Calculated properties

| Crystal | Symmetry | System | Method | Remark | Result | measured |
|---|---|---|---|---|---|---|
| Ta₄BiAgO₁₂ | #2 | - | SevenNet-0 (machine-learned potential) | - | bulk modulus K 42 GPa | - |
| WMoO6 | Pm | -2.4% uniaxial strain along [010] | rVV10 | - | longest Mo–neighbour distance in the first coordination sphere 2.162 Å; mean ε_trans 1.296 % | - |
| NbMoS4 | R3m | +1.6% uniaxial strain along [1-100], other dimensions held | PBE+D3(BJ) | - | mean nearest-neighbor separation 2.433 Å; shortest center-to-vertex distance in the S coordination polyhedron 2.415 Å; longest S–neighbour distance in the first coordination sphere 2.462 Å | - |
| Ti₄GeSi₇ | #5 | +2.4% shear strain between [001] and [010] | SevenNet-0 (machine-learned potential) | - | E_strain 1.144 meV atom⁻¹; σ_shear 1.049 GPa | - |
| SnPt | #221 | on the lattice of CoSn | PBEsol | - | bulk modulus K 387 GPa | - |
| Mg4Zn3O7 | R3m | at 2 GPa | rigid-ion Morse (force field) | - | volume 9.2 Å³/atom | - |
| CaF2 | P4/mmm | - | PBEsol | without LO-TO splitting | maximum zone-center phonon frequency (no LO-TO splitting) 342 cm^-1 | CaF2 (fluorite, Fm-3m): highest zone-centre phonon 323 cm⁻¹ (single crystal, 300 K, Raman spectroscopy) |
| Si₂CGe | #156 | - | LAK | - | density of states N(E) averaged over approximately EF ± 0.2 eV 0.123 states/eV per atom | - |